Hf16Mo16C31 (space group R3m), nonmagnetic calculation by DFT-r2SCAN → calculated energy band gap 0.00 eV
Nb3WSe8 (space group Cm), scheme: MBD-FI, parts: layers by HSE06+MBD-FI (on r²SCAN+rVV10's structures) → HSE06 exfoliation energy per unit area with many-body dispersion (MBD-FI) 22.65 meV/Å²
AgMg2AlS4 (space group Pmn21), (010) surface by DFT-r2SCAN → surface energy γ 0.57 J/m^2
wurtzite-derived Zn3WN4 by DFT (LDA) → bulk modulus B 176 GPa
BaCaAg3 (space group Cmcm) by DFT-PBEsol → bulk modulus B 39 GPa
La2ThB6C3 (space group R-3m) by DFT-r2SCAN → mean atomic volume 12.7 Å3/atom
Mg3MoO6 (space group R-3) by DFT-r2SCAN → crystal density 4.07 g/cm3, energy relative to competing phases 61 meV atom⁻¹, atomization energy per atom 5.40 eV atom⁻¹
La4Pb3 (space group I-43d), (310) face by r²SCAN+rVV10 → surface energy γ 1.06 J/m^2
NaNi(SO4)F (space group C2/c), (100) face by r²SCAN+U → VBM depth below vacuum 7.48 eV
barium chromate (space group Pnma) by DFT-r2SCAN → mean atomic volume 15.4 Å3/atom [experimental value: volume = 15.38 Å³/atom (diffraction)]
NbNi2B2 (space group C2/m) by DFT-r2SCAN → magnetization M 0.00 μB per atom
titanium trisulfide (space group P21/m) by rev-vdW-DF2 → magnetization M 0.00 μB per atom